{"formula": "tetragonal AuI", "sg": "P42/ncm", "case": "2D sheet, 3-layer slab", "xc": "rVV10", "electron effective mass [m_e]": 0.64}
{"formula": "orthorhombic NiSb2(010)", "sg": "Pnnm", "case": "slab thickness = 9.4 Å", "xc": "r²SCAN+rVV10", "DOS within ~0.2 eV of E_F [states/eV per atom]": 0.509}
{"formula": "2H graphite (C)", "case": "2D sheet, 5-layer slab", "xc": "r²SCAN+rVV10", "work function [eV]": 4.33, "expt.": "C (graphene, P63/mmc): work function = 4.5 eV (monolayer, UPS)"}
{"formula": "TiCu", "case": "(100) surface slab, t ≈ 8 Å, outermost Cu atoms replaced with Ag", "xc": "SCAN", "work function [eV]": 3.76}
{"formula": "zinc-blende SiC(110)", "case": "hydrogen-terminated film, 15.4 Å thick", "xc": "r²SCAN+D4", "valence band maximum below the vacuum level [eV]": 5.28}
{"formula": "rhombohedral Mg2PBr(11-20)", "sg": "R3m", "case": "slab thickness = 12.7 Å", "xc": "SCAN", "CBM depth below vacuum [eV]": 3.95}
{"formula": "Hf3ZrC2N2", "sg": "Pm", "case": "neutral N vacancy (next to 5 Hf and 1 Zr), 32-atom cell", "xc": "DFT (PBEsol)", "DOS within ~0.4 eV of E_F [states/eV per atom]": 0.235}
{"formula": "rhombohedral ordered Cd0.5Zn0.5O(11-20)", "sg": "R3m", "case": "slab thickness = 6.9 Å", "xc": "PW91", "valence band maximum below the vacuum level [eV]": 5.80}
{"formula": "TaMo", "case": "(010) film, about 9 Å thick ({110} on the underlying cubic axes), with W for the outermost Ta", "xc": "DFT (PBEsol)", "computed band gap [eV]": 0.00}
{"formula": "InAlP2", "sg": "P3m1", "xc": "DFT (PBE)", "unit-cell parameter a [angstrom]": 4.041, "c-axis length [angstrom]": 13.31}
{"formula": "In2GaAlN4", "sg": "Pm", "xc": "HSE06+D3(BJ)", "computed widest DOS gap near the Fermi level E_F [eV]": 1.883, "computed ε(lowest unoccupied) − ε(highest occupied) [eV]": 1.883}
{"formula": "orthorhombic FeNiB2(010)", "sg": "Pmc21", "case": "slab thickness = 3.9 Å", "xc": "DFT (PBEsol)", "remark": "doubtful", "DOS within ~0.2 eV of E_F [states/eV per atom]": 1.124}
{"formula": "tetragonal TaVWSi6", "sg": "I4mm", "xc": "BLYP", "remark": "doubtful: it includes the strain energy of another functional's geometry", "formation enthalpy [eV/atom]": 0.02}
{"formula": "Al7P4As3", "sg": "R3m", "case": "neutral As vacancy (site 3 of 3), 42-atom cell", "xc": "DFT (PBE)", "remark": "doubtful", "total magnetic moment per cell [Bohr magnetons]": 0.111, "maximum atom-resolved spin moment [Bohr magnetons]": 0.005}
{"formula": "TiSiO4", "sg": "F-43m", "xc": "DFT (PBEsol)", "mean high-frequency relative permittivity": 2.598, "n_avg (long-wavelength limit, mean over directions)": 1.612, "n_e − n_o": 0.000}
{"formula": "L12 Ni3Fe", "sg": "Pm-3m", "case": "(111) surface, 4.1 Å film", "xc": "MEAM (force field)", "surface energy [J/m2]": 1.92}
{"formula": "rhombohedral SnCdTe2(11-20)", "sg": "R-3m", "case": "slab thickness = 8.6 Å", "xc": "PBE+D3(BJ)", "computed band gap [eV]": 0.00}
{"formula": "hexagonal NbMo3Se8", "sg": "P-6m2", "case": "niobium-site antimony (Sb_Nb), 1 out of 4", "xc": "PBE+D3(BJ)", "DOS within ~0.4 eV of E_F [states/eV per atom]": 0.178}
{"formula": "SnGe", "sg": "F-43m", "xc": "DFT (PBEsol)", "DOS within ~0.4 eV of E_F [states/eV per atom]": 0.061}
{"formula": "trigonal CdHgSSe(11-20)", "sg": "P3m1", "case": "slab thickness = 8.4 Å", "xc": "HSE06 hybrid DFT", "computed smallest direct gap [eV]": 2.176}
{"formula": "hexagonal ordered Mo0.5W0.5S2", "sg": "P-6m2", "case": "neutral tungsten vacancy defect (Vac_W), pure-element reservoirs, 24-atom supercell", "xc": "rSCAN", "remark": "doubtful: it includes the strain energy of another functional's geometry", "formation enthalpy [eV]": 6.61}
{"formula": "orthorhombic ordered Ga0.8Al0.2As(100)", "sg": "Imm2", "case": "slab thickness = 6.0 Å", "xc": "r2SCAN meta-GGA", "surface energy [J/m2]": 0.80}
{"formula": "rhombohedral Tl3AsSe3", "sg": "R3m", "case": "neutral selenium-on-arsenic antisite defect (Se_As), 28 atoms per supercell", "xc": "r2SCAN meta-GGA", "mean outward displacement of first-shell atoms from the defect site [angstrom]": 0.137, "maximum host-atom displacement [angstrom]": 0.183}
{"formula": "KTl2Bi3S6", "sg": "C2/m", "xc": "r2SCAN meta-GGA", "mean atomic volume [Å^3/atom]": 27.3}